Simulation summary

| crystal | space group | system | expt. | theory | result |
|---|---|---|---|---|---|
| copper zinc oxide CuZn₃O₄ | Cm | - | - | GGA-PBE | volumetric mass density 5.462 g/cm^3; nearest-neighbor distance averaged over all atoms 1.986 angstrom; lattice constant a 12.03 angstrom; lattice constant b 3.265 angstrom; cell parameter along the c axis 5.680 angstrom; lattice parameter β (conventional cell) 118.1 ° |
| intermetallic Pd₂CuSn | P2₁/m | - | Pd2CuSn (cabriite): density 10.7 g/cm³ | GGA-PBEsol | volumetric mass density 10.82 g/cm^3; nearest-neighbor distance averaged over all atoms 2.656 angstrom; lattice constant a 4.943 angstrom; lattice constant b 4.474 angstrom; cell parameter along the c axis 5.489 angstrom; lattice parameter β (conventional cell) 92.72 ° |
| CsSnBr₂I | Amm2 | - | - | r²SCAN | volumetric mass density 4.230 g/cm^3; nearest-neighbor distance averaged over all atoms 3.175 angstrom; lattice constant a 6.218 angstrom; lattice constant b 8.245 angstrom; cell parameter along the c axis 8.245 angstrom; mean bond length between the Sn site and its 2 nearest neighbours 2.882 angstrom |
| tantalum disilicide (TaSi₂) | Fm-3m | - | TaSi2 (P6222): density 9.14 g/cm³ (given as specific gravity) | GGA-PBEsol | volumetric mass density 7.314 g/cm^3; nearest-neighbor distance averaged over all atoms 2.595 angstrom; lattice constant a 5.994 angstrom; min. NN distance for Ta 2.595 angstrom |
| AlB₃P₄ | Amm2 | - | - | rVV10 | volumetric mass density 2.047 g/cm^3; nearest-neighbor distance averaged over all atoms 1.941 angstrom; lattice constant a 3.369 angstrom; lattice constant b 14.71 angstrom; cell parameter along the c axis 12.00 angstrom; average distance from the P site to its first coordination shell 1.954 angstrom |
| MgCdZnSe3 | P3m1 | - | - | GGA-PBE | volumetric mass density 4.545 g/cm^3; nearest-neighbor distance averaged over all atoms 2.556 angstrom; lattice constant a 4.220 angstrom; cell parameter along the c axis 10.40 angstrom; mean bond length between the Se site and its 4 nearest neighbours 2.591 angstrom |
| cadmium pyrotantalate (Cd₂Ta₂O₇) | Fd-3m | - | a = 10.38 Å (diffraction) | GGA-PBEsol | volumetric mass density 8.266 g/cm^3; nearest-neighbor distance averaged over all atoms 2.046 angstrom; lattice constant a 10.39 angstrom; mean bond length between the Ta site and its 6 nearest neighbours 1.969 angstrom |
| gallium oxide Ga₃O₄ | Fd-3m | -0.8% uniaxial strain along [001] | - | GGA-PBE | volumetric mass density 5.692 g/cm^3; nearest-neighbor distance averaged over all atoms 2.042 angstrom; minimum first-shell coordination distance d_min of Ga 2.041 angstrom; first-shell Ga bond distance (max.) 2.055 angstrom; mean transverse normal strain 0.303 % |